{"compound": "GeTe", "space_group": "R-3m", "lab value": "GeTe (amorphous): optical gap 0.5 eV (300 K, photon energy where absorption coefficient is 100 cm-1, optical absorption)", "method": "HSE06", "calculated band gap [eV]": 0.1}
{"compound": "TiGdN₂", "space_group": "R-3m", "method": "PBE", "formation energy [eV per atom]": -1.5}
{"compound": "NdTe₂", "space_group": "I4/mmm", "method": "PBE", "formation energy [eV per atom]": -1.2}
{"compound": "Rb3HgF5", "space_group": "P63/mcm", "method": "r2SCAN+rVV10", "formation energy [eV per atom]": -2.5}
{"compound": "TiO₂", "space_group": "C2/m", "lab value": "TiO2 (anatase, I41/amd): band gap 3.14 eV (powder, single-beam photoacoustic spectroscopy)", "method": "r²SCAN", "calculated band gap [eV]": 3.3}
{"compound": "CoNiKF₆", "space_group": "Pmmm", "method": "PBE0", "band gap by PBE0 [eV]": 3.40}
{"compound": "CrV4O4F2", "space_group": "P2/m", "method": "r2SCAN+U", "net magnetic moment [μB per atom]": 0.0}
{"compound": "ThSeS", "space_group": "P2₁/c", "method": "r2SCAN+rVV10", "formation energy [eV per atom]": -2.1}
{"compound": "ScCsCl₃", "space_group": "P6₃/mmc", "method": "HSEsol", "calculated least direct gap [eV]": 1.57, "density [g/cm³]": 3.34, "energy above competing phases [meV/atom]": -3}
{"compound": "Nb₂NiO₆", "space_group": "P4₂/mnm", "method": "r2SCAN+U", "formation energy [eV per atom]": -2.6}
{"compound": "TlFeSe2", "space_group": "Pna21", "method": "r²SCAN", "calculated least direct gap [eV]": 0.81}
{"compound": "NiTaB", "space_group": "Cmcm", "method": "PBE", "density [g/cm³]": 12.38, "energy above competing phases [meV/atom]": 9, "cohesive energy [eV/atom]": 7.01, "states at Fermi level [per eV per atom]": 0.37}
{"compound": "PbTl₂Br₄", "space_group": "Cc", "method": "r2SCAN+rVV10", "bulk modulus [GPa]": 25}
{"compound": "TlMn₂AsTe", "space_group": "Cmcm", "method": "r²SCAN", "largest atomic moment [μB]": 4.01, "magnetisation [T]": 0.00, "lead of parallel spins over the best other order [meV per magnetic atom]": -395}
{"compound": "Nb₄Cs₃Se₁₂", "space_group": "Cm", "method": "r2SCAN+rVV10", "density [g/cm³]": 4.83, "energy above competing phases [meV/atom]": 81, "cohesive energy [eV/atom]": 4.27, "states at Fermi level [per eV per atom]": 0.36}
{"compound": "In₃CdCsP₄", "space_group": "Cm", "method": "HSEsol", "calculated band gap [eV]": 1.1}
{"compound": "MgNiGa", "space_group": "P63/mmc", "system": "no spin", "method": "r²SCAN", "formation energy [eV per atom]": -0.3}
{"compound": "Nb₅Ti₂C", "space_group": "C2/m", "method": "r2SCAN+rVV10", "formation energy [eV per atom]": -0.2}
{"compound": "CoV₂B₂", "space_group": "Cmmm", "method": "PBE", "volume [Å³ per atom]": 10}
{"compound": "Pa₂BaO₆", "space_group": "P-3m1", "method": "DD-r2SCANH with spin-orbit coupling", "excess of the least direct gap over the band gap by DD-r2SCANH [eV]": 0.12}
{"compound": "TaGaBa₂O₆", "space_group": "Fm-3m", "method": "DD-r2SCANH with spin-orbit coupling", "calculated band gap [eV]": 6.3}
{"compound": "InAgTe₂", "space_group": "P-4m2", "lab value": "InAgTe2 (chalcopyrite, I-42d): bulk modulus 29.6 GPa", "method": "r2SCAN+rVV10", "bulk modulus [GPa]": 45}
{"compound": "TaAlMg₂O₆", "space_group": "R3", "method": "PBE", "net magnetic moment [μB per atom]": 0.0}
{"compound": "ZnCo₃", "space_group": "Pm-3m", "method": "PBE", "net magnetic moment [μB per atom]": 1.2}